| Formula | Symmetry | Case | Theory | Remark | Result | experiment |
|---|---|---|---|---|---|---|
| Sn2SSe | - | two-dimensional (2D) nanosheet | r²SCAN | doubtful: it relaxed to a cell whose proportions differ from the given one's by over 8% | electron affinity 3.22 eV | - |
| K2In | P6/mmm, no. 191 | - | AM05 | - | elastic constant C13 3.87 GPa; elastic constant C33 16.92 GPa; elastic constant C44 2.49 GPa; Poisson's ratio (Hill average) 0.319; longitudinal speed of sound in a polycrystal 2.465 km/s; transverse speed of sound in a polycrystal 1.270 km/s | - |
| BaMg2La | Fm-3m, no. 225 | - | PBEsol+SOC | - | density of states within about 0.2 eV of the Fermi level 1.094 states/eV per atom | - |
| Zn3Al2S5Se | R3 | +1% biaxial strain in the (0001) plane | HSE06 | - | volume 21.8 Å³/atom | - |
| SrPbSn2O6 | P4/nbm | - | GW (G0W0 from HSE06) | - | theoretical band gap 3.82 eV | - |
| LiHg2InSe2S2 | P-4, no. 81 | (001) biaxial strain, ε = -1% | PBEsol | - | hole mass (harmonic mean over directions) 0.244 m_e; energy relative to the unstrained cell 0.783 meV/atom; mean in-plane stress, positive in tension -0.443 GPa | - |
| Li2O | P42/mnm | - | WC | - | theoretical smallest direct gap 3.491 eV | - |
| Li2ZnGeS4 | C2, no. 5 | - | PBEsol | - | volume 19.7 Å³/atom | Li2ZnGeS4 (Pc): volume 19.84 Å³/atom (296 K, diffraction) |
| GdPd2In3 | P6/mmm, no. 191 | - | PBEsol+SOC | - | net moment 1.18 μB/atom | - |
| ZrCoZn5 | P4/mmm, no. 123 | -2.4% biaxial (001) strain at constant perpendicular cell length | SCAN+rVV10 | - | theoretical band gap 0.00 eV | - |
| Mg3CdBeSeTe4 | Cm, no. 8 | - | PBEsol | - | volume 29.5 Å³/atom | - |
| ZnTe | Pnma, no. 62 | at a pressure of 1 GPa | r²SCAN | - | volume 28.7 Å³/atom | ZnTe (F-43m) at ambient pressure: volume 28.22 Å³/atom (diffraction) |
| Zr2I5Cl | Amm2 | - | r²SCAN+D3(BJ) | - | energy of formation -1.51 eV/atom | - |
| NpOSe | P4/nmm, no. 129 | [100] axis strained uniaxially by +2.4% | PBEsol | doubtful | density of states within about 0.2 eV of the Fermi level 2.018 states/eV per atom; spin polarisation near the Fermi level 99.57 % | - |
| Al3O | P6322, no. 182 | - | SCAN | doubtful: it includes the strain energy of another functional's geometry | energy of formation -0.65 eV/atom | - |
| SiGe3N4O2 | P1, no. 1 | (001) biaxial strain, ε = +3% | HSE06 | - | theoretical smallest direct gap 4.577 eV; mean in-plane stress, positive in tension 7.359 GPa | - |
| Li2CdIn | F-43m, no. 216 | - | PET-OMAD-S (machine-learned potential) | - | lowest optical phonon at the zone centre (negative if imaginary) 125.2 cm⁻¹ | - |
| InCuSb | F-43m, no. 216 | - | WC | - | density of states within about 0.2 eV of the Fermi level 0.435 states/eV per atom | - |
| CaCu4Sb2 | P42/mnm, no. 136 | - | OFR2 | - | density of states within about 0.4 eV of the Fermi level 0.271 states/eV per atom | - |
| Ir4CuAuZn6 | C2/m | Immm order | vdW-DF2 | doubtful: it includes the strain energy of another functional's geometry | energy relative to the C2/m order -2.505 meV/atom | - |
| Y2Pt4MgGa | P-3m1 | - | PET-OMat-S (machine-learned potential) | - | lowest optical phonon at the zone centre (negative if imaginary) 58.64 cm⁻¹ | - |
| RuCu3Al4 | Cmmm, no. 65 | - | LDA | - | density of states within about 0.2 eV of the Fermi level 0.336 states/eV per atom | - |
| CoPt2Ni8 | C2/m, no. 12 | (010) biaxial strain, ε = +1% | rMS-RPBEl | - | theoretical band gap 0.00 eV | - |
| MgHg4Zn3Se8 | P3m1 | - | GW (G0W0 from r²SCAN) | - | theoretical band gap 0.69 eV | - |